PbN3Br (Pnma, No. 62) / HSE06 / calculated direct gap Eg,dir 3.983 eV
monoclinic NaSbS2, (001) slab, 11.3 Å thick film / HSEsol / calculated direct gap Eg,dir 1.393 eV; vs expt.: NaSbS2 (alloy, Fm-3m): smallest direct gap = 2.0 eV (film, optical absorption)
TlInTiF6 (Cm, No. 8), (010) slab, 6.0 Å thick film / HSE06 / calculated direct gap Eg,dir 4.060 eV
Cu2CrS4 (P-42m), sheet, 1 layer / mTASK / calculated direct gap Eg,dir 0.974 eV
avogadrite (KBF4) / r2SCAN+rVV10 / calculated direct gap Eg,dir 9.349 eV
ordered Sn0.5Si0.5O2 (Cmmm, No. 65), (010) slab, 12.9 Å thick film / GGA-PBEsol / calculated direct gap Eg,dir 1.638 eV
ZnRe2O8 (P-3m1), sheet, 2 layers / HSE03 / calculated direct gap Eg,dir 5.151 eV
Al2SiSe (I-42d) / HSE06 / calculated direct gap Eg,dir 1.968 eV / harmonic mean of the directional hole effective masses 0.544 m0
Cd3Zn3S4Se2 (C2), (100) surface, 18.1 Å film / LDA / calculated direct gap Eg,dir 1.313 eV
Ba2Zn2PAsO (Cm, No. 8), (010) slab, 6.1 Å thick film / GAM / calculated direct gap Eg,dir 0.754 eV
Mg5ZnO6 (P-4m2, No. 115), (110) slab, 11.9 Å thick film / HSE06 / calculated direct gap Eg,dir 3.637 eV
InGaTe2 (P-3m1), sheet, 3 layers / optB88-vdW / calculated direct gap Eg,dir 0.740 eV
SnTe (Pnma, No. 62), 2D sheet, 3-layer / HSE06 / calculated direct gap Eg,dir 0.969 eV; vs expt.: SnTe (ferroelectric distorted rock salt, 1 unit cell thick, Fm-3m): band gap = 1.5 eV (few layers, film, 0.63 nm, (001) face, 4.7 K, scanning tunneling spectroscopy)
MgCuP (P6_3mc, No. 186) / sX-LDA / calculated direct gap Eg,dir 0.943 eV
In2ZrF6 (C2/m, No. 12), (010) slab, 15.5 Å thick film / HSE06 / calculated direct gap Eg,dir 4.244 eV
Hf2Pt2InSb (I-42d), (110) surface, 4.5 Å film / HSEsol / calculated direct gap Eg,dir 0.317 eV